{"formula": "V2Ru", "sg": "C2/m", "xc": "MACE-MPA-0 (machine-learned potential)", "volume [Å³/atom]": 13.5}
{"formula": "CoIrNb", "sg": "#194", "case": "12 GPa", "xc": "PET-OMAD-S (machine-learned potential)", "volume [Å³/atom]": 13.1}
{"formula": "CsKMg2Sb2", "sg": "P4mm", "xc": "r2SCAN", "volume [Å³/atom]": 35.1}
{"formula": "ZnMgHg₄SeTe₅", "sg": "#8", "xc": "PBEsol", "volume [Å³/atom]": 32.0}
{"formula": "Ga₃In₂As₄Sb", "sg": "#119", "xc": "PBEsol", "volume [Å³/atom]": 25.9}
{"formula": "Al₅Ta₃", "sg": "#42", "xc": "MACE-MPA-0 (machine-learned potential)", "volume [Å³/atom]": 16.6}
{"formula": "In₃Zn₃Co₃Zr₂Hf", "sg": "#44", "case": "(001)-plane biaxial strain: +1%", "xc": "HSEsol", "volume [Å³/atom]": 15.6}
{"formula": "PbZnAg₂S₄", "sg": "#82", "xc": "PBE0-1/3", "volume [Å³/atom]": 23.7}
{"formula": "In₂Al₅As₄Bi₃", "sg": "#160", "case": "uniaxially strained by -1.6% along [11̄00]", "xc": "r2SCAN", "volume [Å³/atom]": 28.0}
{"formula": "NbTi₂GeSi₅", "sg": "#5", "xc": "LDA", "volume [Å³/atom]": 14.1}
{"formula": "GaIn₃Se₃S", "sg": "#160", "xc": "r2SCAN+D3(BJ)", "volume [Å³/atom]": 27.5}
{"formula": "Rh₂Cl₂IBr₃", "sg": "#1", "xc": "r2SCAN+D3(BJ)", "volume [Å³/atom]": 26.2}
{"formula": "ZnZr₂N", "sg": "#12", "xc": "LDA", "volume [Å³/atom]": 15.3}
{"formula": "KSrBi", "sg": "F-43m", "xc": "PET-OMat-S (machine-learned potential)", "volume [Å³/atom]": 46.0}
{"formula": "WC-type molybdenum phosphide", "case": "(112̄0)-plane biaxial strain: -3%", "experiment": "unstrained MoP (P-6m2): volume 14.35 Å³/atom (diffraction)", "xc": "HSE03", "volume [Å³/atom]": 13.6}
{"formula": "YLa₃O₆", "sg": "#8", "xc": "PBEsol", "volume [Å³/atom]": 15.3}
{"formula": "Ge₃H₁₂GaN", "sg": "#160", "xc": "vdW-DF2", "volume [Å³/atom]": 13.8}
{"formula": "ZnK₂MgH₆", "sg": "#225", "xc": "B3LYP", "volume [Å³/atom]": 12.4}
{"formula": "CaIn₂S₄ (calcium indium sulfide)", "sg": "#66", "experiment": "CaIn2S4 (Fd-3m): volume 22.33 Å³/atom (diffraction)", "xc": "PBEsol", "volume [Å³/atom]": 23.5}
{"formula": "B₃N₂As", "sg": "#119", "case": "2.5 GPa", "xc": "GFN1-xTB (tight binding)", "volume [Å³/atom]": 8.2}
{"formula": "SnAgP", "sg": "#160", "xc": "PBEsol", "volume [Å³/atom]": 26.5}
{"formula": "HgCs₂F₅", "sg": "#123", "xc": "r2SCAN+SOC", "volume [Å³/atom]": 23.3}
{"formula": "Mg₂Li₂AsP", "sg": "#115", "case": "1/1 superlattice", "xc": "r2SCAN", "volume [Å³/atom]": 18.6}
{"formula": "Sn3Si7", "sg": "I-4m2", "xc": "r2SCAN", "volume [Å³/atom]": 24.0}